[r2SCAN+D3] zinc-blende AlAs in F-43m: calculated least direct gap = 2.75 eV [expt.: smallest direct gap 3.0 eV (zincblende)]
[r²SCAN] rock-salt LaS: isotropic shear modulus = 41.3 GPa, isotropic Young's modulus = 107 GPa, isotropic Poisson's ratio = 0.290, elastic constant C11 = 201 GPa, elastic constant C12 = 26.6 GPa, elastic constant C13 = 26.6 GPa
[PBE0] fcc Pt: volume = 15 Å³ per atom [expt.: volume 15.08 Å³/atom (diffraction)]
[optB86b-vdW] lorandite (TlAsS₂): lattice constant a = 6.100 Å, lattice constant b = 11.386 Å, lattice constant c = 12.312 Å, cell angle β = 104.64 degrees
[PET-OMATPES (a learned potential that was trained on r2SCAN), at its own relaxed structure and not DFT's] tetragonal Zn₃P₂: formation energy = -0.3 eV per atom [expt.: formation enthalpy -38 kcal/mol (298 K)]
[r2SCAN+U] braunite Mn₇SiO₁₂: spin moment of Mn = 4.21 μB
[PBE, Reuss's bound, as under hydrostatic pressure] argutite (GeO₂): bulk modulus = 194 GPa [expt.: bulk modulus 265 GPa (rutile, single crystal, isothermal, K' assumed 4, diamond anvil cell XRD)]
[BLYP] CsCl-type CsI in Pm-3m: bulk modulus = 8 GPa [expt.: bulk modulus 12.6 GPa]
[CAM-B3LYP] Na₂ZnGe₂S₆ in Cc, using the r²SCAN-relaxed structure: calculated least direct gap = 6.27 eV [expt.: band gap 3.25 eV]
[vdW-DF-cx] Cd₄As₂Br₃ in Pa3̄: formation energy = -0.5 eV per atom
[r2SCAN with independent particles and r2SCAN's gap] chalcopyrite ZnSiP2 in I-42d, on the r2SCAN structure: electronic permittivity = 9.77 [expt.: electronic permittivity 9.68 (along c, 300 K, infrared reflectivity)]
[r2SCAN+rVV10] MnNb2O6 in Pbcn: spin moment of Mn = 4.09 μB
[revTPSS] α-BeH2 in Ibam: bulk modulus = 23 GPa
[HSE] Heusler Fe₂VSn: formation energy = 0.1 eV per atom
[BEEF-vdW] cotunnite (PbCl₂): formation energy = -1.3 eV per atom [expt.: formation enthalpy -359 kJ/mol, or -1.24 eV/atom (orthorhombic)]
[HSE06 with spin-orbit coupling] Zn2GeO4 in R-3, on the r2SCAN structure: calculated band gap = 4.1 eV [expt.: band gap 4.68 eV]